| compound | space group | functional | volume [Å³/atom] | experiment |
|---|---|---|---|---|
| SnGe2Si9 | P31m | r2SCAN meta-GGA | 21.6 | - |
| CsSrCl3 | Cm | DFT (PBEsol) | 35.4 | - |
| ordered Hg$_{0.5}$Zn$_{0.5}$S | P3m1 | DFT (PBEsol) | 22.2 | - |
| BaLaBiCl$_{8}$ | C2 | PET-OMat-S (machine-learned potential) | 27.3 | - |
| calcite CaCO3 | R-3c | r2SCAN meta-GGA | 12.3 | volume 12.24 Å³/atom (diffraction) |
| MnFe$_{2}$Ni$_{3}$ | P2/m | MEAM (force field) | 11.6 | - |
| AlGa7P2As6 | Cm | DFT (PBEsol) | 22.0 | - |
| L10 PdAu | P4/mmm | r2SCAN+rVV10 | 15.9 | - |
| ferroelectric orthorhombic ZrO$_{2}$ | - | MACE-MPA-0+D3(BJ) (machine-learned potential) | 11.6 | volume 11.28 Å³/atom (diffraction) |
| ordered Ta$_{0.5}$Nb$_{0.5}$C | P$\bar{6}$m2 | PET-OMAD-S (machine-learned potential) | 12.9 | - |
| GaSc$_{2}$AlN$_{4}$ | Pm | PET-OMat-S (machine-learned potential) | 12.8 | - |
| Cd$_{3}$SeTe$_{2}$ | P31m | r2SCAN meta-GGA | 33.1 | - |
| InGaO3 | R-3 | SevenNet-0+D3(BJ) (machine-learned potential) | 11.4 | InGaO3 (P63/mmc): volume 11.42 Å³/atom (diffraction) |
| β-Ga2O3 | C2/m | MACE-MPA-0 (machine-learned potential) | 10.9 | volume 10.44 Å³/atom (273 K, diffraction) |
| In$_{2}$B$_{3}$AlAs$_{6}$ | Cm | DFT (PBEsol) | 19.3 | - |
| MgCdB$_{4}$H$_{16}$ | Cmm2 | PET-OMat-S+D3(BJ) (machine-learned potential) | 8.8 | - |